| Formula | Symmetry | Case | Theory | Remark | Result | experiment |
|---|---|---|---|---|---|---|
| PtCo₇Ge₇Si | Cm | (010) in-plane biaxial strain of -2% | PBE | doubtful | density of states within about 0.4 eV of the Fermi energy 0.606 states/eV per atom | - |
| Ti2TaCu3 | P3m1 | - | PET-OMat-S (machine-learned potential) | without LO-TO splitting | top zone-centre optical mode 243 1/cm | - |
| NiPt | R-3m | +2% (0001) biaxial strain, out-of-plane dimension fixed | PBE | - | density of states within about 0.2 eV of the Fermi energy 1.519 states/eV per atom; Fermi-surface average of vF 3.116 10⁵ m/s; spin polarisation near the Fermi level -67.34 %; maximum spin magnetic moment on a single atom 0.801 Bohr magnetons; average in-plane stress (tensile positive) 9.078 GPa | unstrained Ni0.5Pt0.5 (alloy, Fm-3m): ordered moment = 0.28 μB (for Ni, magnetic diffuse neutron scattering) |
| CaFe₂PAs | I4mm | uniaxial [100] strain of -1% | PBEsol | - | c lattice constant 10.03 Å; density ρ 5.752 g/cc; mean nearest-neighbour (NN) spacing 2.372 Å; shortest P–X distance (X in the first shell) 2.172 Å; maximum first-shell P–neighbour separation r_max 2.183 Å; average transverse strain 0.317 % | - |
| NaCdBO₃ | C2/c | in the NaMgBO₃ lattice | r2SCAN | - | CBM effective mass 0.47 m₀ | - |
| NaFeP₂S₇ | C2 | - | PBE | - | density ρ 2.274 g/cc; mean nearest-neighbour (NN) spacing 2.159 Å; lattice parameter a 8.599 Å; b 9.543 Å; c lattice constant 6.679 Å; interaxial angle β in the conventional cell 103.3 ° | - |
| K3ZnH5 | I4/mcm | -1.5% biaxial strain in the (001) plane | PET-MAD-S 1.6 (machine-learned potential) | - | strain-induced change in total energy 0.844 meV atom⁻¹; average in-plane stress (tensile positive) -0.541 GPa | - |
| NiAs-type PtBi | P6₃/mmc | - | PBE | - | C13 76.64 GPa; C33 195.3 GPa; C44 30.11 GPa; polycrystalline Poisson's ratio ν (Hill average) 0.373; polycrystalline P-wave velocity 3.211 km/s; polycrystalline shear wave velocity 1.447 km/s | - |